C16 CuAl₂ by LDA => G-modulus 46 GPa, Young modulus 121 GPa; vs measured: shear modulus = 41.4 GPa (4.2 K, ultrasonic pulse-echo), Young's modulus = 109.9 GPa (theta phase, 4.2 K, pulse-echo-overlap ultrasound)
PbBiMnO₄ [P2₁/c] by r2SCAN+U => G-modulus 20 GPa, Young modulus 53 GPa
Ac₂Ge₂O₇ [P2₁/c] by r²SCAN => formation energy -2.83 eV atom⁻¹
Ca₂ZnC₆ [P3̄m1] by r2SCAN+rVV10 => volume per atom 14.4 A^3/atom
LiIn₄P₃TeS [Imm2], (010)-oriented surface by r2SCAN+rVV10 => E_surf 0.73 J/m^2
stannite Cu₂ZnSiTe₄, temperature: 600, bands: hse06, carriers: electrons, doping: 19 by strained cells' levels (r2SCAN, without spin-orbit coupling) => electron deformation potential 4.0 eV
LaS [P6₃/mmc] by HSE06 => calculated Eg 0.00 eV; vs measured: LaS (Fm-3m): band gap = 0 eV (a metal, no gap)
PtZn₄ [Cm], (061)-oriented surface by r²SCAN => E_surf 1.19 J/m^2
Pd6PH2 [Pmma], spin-orbit: if heavy by isotropic Eliashberg theory in r2SCAN => superconducting Tc within the isotropic approximation to Eliashberg theory 6.9 K
CaFeCoB₆ [Imm2] by r²SCAN => largest atom-resolved magnetic moment 1.64 Bohr magnetons, net magnetization 0.00 T, Fermi-level spin polarization magnitude 0.00 %, energy advantage of parallel spin alignment over the best alternative arrangement -22 meV per magnetic atom
3R-WS₂ by r2SCAN+D4 => crystallographic density Dx 7.53 g cm⁻³, E_hull (compound itself excluded from the hull) -920 meV atom⁻¹; vs measured: density = 7.73 g/cm³ (3R)
Mg₃ZnSb₄ [P2₁], temperature: 300, bands: hse06, carriers: electrons, doping: 19 by strained cells' stresses (r2SCAN+rVV10) => longitudinal (P-wave) modulus fed into AMSET 73 GPa